| Crystal | Symmetry | Case | Method | Result | lab value |
|---|---|---|---|---|---|
| rhombohedral La2MgGeO6 | R-3 | Ag(Mg) defect, substitution level 1/4 | DSH | calculated largest energy gap near the Fermi level 3.234 eV; calculated energy gap between occupied and unoccupied states 3.080 eV; net spin magnetisation per cell 1 μB; highest spin magnetic moment among all atomic sites 0.610 μB | - |
| SrSnS3 | R-3 | - | HSE06 | calculated largest energy gap near the Fermi level 2.568 eV; calculated energy gap between occupied and unoccupied states 2.568 eV | - |
| hexagonal NiBaO3 | P63mc | - | HSE06 | calculated largest energy gap near the Fermi level 3.224 eV; calculated energy gap between occupied and unoccupied states 3.224 eV | - |
| orthorhombic Y2SrO4 | Cmcm | Ca(Sr) defect, substitution level 1/4 | HSE06 | calculated largest energy gap near the Fermi level 4.710 eV; calculated energy gap between occupied and unoccupied states 4.710 eV | undoped Y2SrO4 (Pnma): band gap 6.1 eV (vacuum-ultraviolet reflectance) |